First-principles data

Calculations on a sheet of GeSb2Se2Te2 (-1.5% biaxial strain in its plane) with TPSS yield a harmonic mean of the directional hole effective masses of 0.344 m_0. Calculations on Ge1 N2 O1 Si1 [P2_1] with DFT-LDA (remark: doubtful) yield a harmonic mean of the directional hole effective masses of 2.012 m_0. Calculations on M'-YTaO4 (-0.75% biaxial strain in the (001) plane) with GGA-PBEsol yield a harmonic mean of the directional hole effective masses of 1.820 m_0, a strain energy of 1.391 meV atom⁻¹ and a ⟨σ_∥⟩ (tension positive) of -2.145 GPa. Calculations on 3R-MoSe2 (+1.5% biaxial strain in the (0001) plane) with LDA (VWN) yield a harmonic mean of the directional hole effective masses of 0.778 m_0. Experimentally, MoSe2 (phase not stated) has a hole mass of 0.67 m_e (monolayer, spin-resolved, lighter of two spin-split valence bands). With GGA-PBEsol, we obtain for B1 NaBr a harmonic mean of the directional hole effective masses of 0.957 m_0, a shear modulus (VRH average) of 12.20 GPa, a Young's modulus E in the Hill approximation of 30.82 GPa, a stiffness matrix element C11 of 45.75 GPa and a stiffness matrix element C12 of 9.66 GPa. In experiments on it, the shear modulus is 11.71 GPa (rock salt, 300 K, Hill average of single-crystal elastic constants, ultrasonic pulse), the Young's modulus is 29 GPa, the C11 is 39.7 GPa (300 K) and the C12 is 10.01 GPa (300 K). With PBE+U, we obtain for O4 Si1 Ti1 [F-43m] (remark: doubtful) a harmonic mean of the directional hole effective masses of 1.687 m_0. Calculations on Al2 B1 Ga1 N4 [Amm2] with PBE+D3(BJ) yield a harmonic mean of the directional hole effective masses of 1.980 m_0. Calculations on C2 K2 Pd1 [P-3m1] with GGA-PBE (remark: doubtful) yield a harmonic mean of the directional hole effective masses of 0.760 m_0. With GGA-PBEsol, we obtain for FePO3 [R3m] a harmonic mean of the directional hole effective masses of 2.563 m_0 and a highest spin magnetic moment among all atomic sites of 3.746 μ_B. With TPSS, we obtain for KScSn2O6 [Amm2] a harmonic mean of the directional hole effective masses of 1.546 m_0. Calculations on K1 La1 O6 Sn2 [P4/mmm] with r²SCAN+D3(BJ) (remark: doubtful) yield a harmonic mean of the directional hole effective masses of 2.056 m_0. With GGA-PBE, we obtain for hexagonal ZnTe [P6_3mc] a harmonic mean of the directional hole effective masses of 0.211 m_0. Measurements on ZnTe (zincblende, F-43m) find a hole mass of 0.68 m_e (300 K). With GGA-PBEsol, we obtain for In1 N5 Y4 [R-3m] a harmonic mean of the directional hole effective masses of 0.446 m_0. With GGA-PBE, we obtain for Pb2CdSe3 [Immm] (remark: doubtful: the gap is so narrow that the bands may be inverted) a harmonic mean of the directional hole effective masses of 0.237 m_0. Calculations on Ba3 Ge2 [P4_32_12] with GGA-PBEsol (remark: doubtful) yield a harmonic mean of the directional hole effective masses of 0.931 m_0. With r2SCAN meta-GGA, we obtain for Pd1 Pt3 Sn4 Ti4 [P-43m] (+2.25% shear strain between [110] and [001]) a harmonic mean of the directional hole effective masses of 0.753 m_0, a strain energy of 2.186 meV atom⁻¹ and a shear stress τ of 1.575 GPa.